Simulation summary

tin(II) iodide (space group R3̄m) by LDA → volume 39 Å³ per atom
baddeleyite-type TiO2 (space group P21/c) by GGA-PBE → volume 10 Å³ per atom [experimental value: volume = 8.68 Å³/atom (diffraction)]